Calculated properties

PET-OMat-S (machine-learned potential) run on SnCdSe2 [#166] finished: V/N = 26 Å3/atom
DFT-PBEsol run on PtAgCuAl [Pmmm], -0.5% uniaxial strain along [010] finished: V/N = 14 Å3/atom
DFT-PBE run on bcc titanium finished: V/N = 17 Å3/atom [measured: volume 17.68 Å³/atom (298 K, diffraction)]
PET-OMAD-S (machine-learned potential) run on Tl2SiF6 [Fm-3m], -1% biaxial strain in the (111) plane finished: V/N = 16 Å3/atom
PET-OMAD-S (machine-learned potential) run on hexagonal delafossite copper scandium oxide finished: V/N = 13 Å3/atom [measured: volume 12.79 Å³/atom (250 K, diffraction)]
PET-OMAD-S (machine-learned potential) run on Na3InSe2 [#47] finished: V/N = 31 Å3/atom
PET-MAD-S 1.6 (machine-learned potential) run on cubic double perovskite BiNaCs2I6, (111)-plane biaxial strain: -1.5% finished: V/N = 46 Å3/atom
DFT (LDA) run on CsCl-type AgMg finished: V/N = 17 Å3/atom [measured: volume 16.85 Å³/atom (diffraction)]
rigid-ion Morse (force field) run on theta-alumina, (001)-plane biaxial strain: -1.5% finished: V/N = 9 Å3/atom [measured: unstrained Al2O3 (C2/m): volume 9.37 Å³/atom (diffraction)]
DFT-PBEsol run on ordered Sn0.5Si0.5O2 [#14], (001)-plane biaxial strain: +2.4% finished: V/N = 10 Å3/atom
WC run on rutile (titanium dioxide) finished: V/N = 10 Å3/atom [measured: volume 10.39 Å³/atom (300 K, diffraction)]
optB88-vdW run on dhcp Al [P63/mmc] finished: V/N = 17 Å3/atom [measured: Al (Fm-3m): volume 16.41 Å³/atom (diffraction)]
WC run on normal spinel magnesium orthostannate finished: V/N = 12 Å3/atom
MACE-MPA-0 (machine-learned potential) run on HfCdCu2O4 [#164] finished: V/N = 14 Å3/atom
DFT-PBE run on ordered Ta0.5Nb0.5P [#44] finished: V/N = 16 Å3/atom
DFT-PBE run on Sc3B2N5 [#12] finished: V/N = 10 Å3/atom
rev-vdW-DF2 run on NiAsSe3 [C2/m], -2.4% biaxial strain in the (001) plane finished: V/N = 21 Å3/atom
SevenNet-l3i5 (machine-learned potential) run on marcasite-type RuP2 [Pnnm], at 4 GPa finished: V/N = 14 Å3/atom [measured: RuP2 (Pnnm) at ambient pressure: volume 14.42 Å³/atom (diffraction)]
PBE+D3(BJ) run on Zr2Pt3S2Se8 [P-3m1], +3.6% uniaxial strain along [11-20] finished: V/N = 22 Å3/atom
DFT (r2SCAN) run on Ge2HfTiO6 [#107], at 6 GPa finished: V/N = 12 Å3/atom
MACE-MPA-0 (machine-learned potential) run on Ga5InN6 [#8] finished: V/N = 12 Å3/atom
SevenNet-0+D3(BJ) (machine-learned potential) run on ordered Mg0.4Zn0.6O [#160] finished: V/N = 12 Å3/atom
DFT-PBEsol run on TiMg [Pm-3m] finished: V/N = 18 Å3/atom
DFT-PBEsol run on ordered Ge1.5Sn1.5N4 [#166] finished: V/N = 12 Å3/atom
TPSS run on manganese selenide [#119] finished: V/N = 25 Å3/atom [measured: MnSe (P63mc): volume 24.70 Å³/atom (diffraction)]
rev-vdW-DF2 run on silicon tetrabromide [#14], +0.75% [001] uniaxial strain finished: V/N = 33 Å3/atom [measured: unstrained SiBr4 (P21/c): volume 33.91 Å³/atom (147 K, diffraction)]
PET-MAD-S 1.6 (machine-learned potential) run on NbTaCu6Te8 [#111] finished: V/N = 26 Å3/atom
rVV10 run on MnBN2 [#187] finished: V/N = 13 Å3/atom
DFT (LDA) run on TiSn3S8 [Pm] finished: V/N = 21 Å3/atom
rev-vdW-DF2 run on zinc oxide [#123] (remark: doubtful) finished: V/N = 14 Å3/atom [measured: ZnO (P63mc): volume 11.90 Å³/atom (298 K, diffraction)]
DFT (r2SCAN) run on LaAu [Cmcm] finished: V/N = 28 Å3/atom
DFT-PBEsol run on CaCu5-type LaNi5 [P6/mmm] finished: V/N = 14 Å3/atom [measured: volume 14.42 Å³/atom (diffraction)]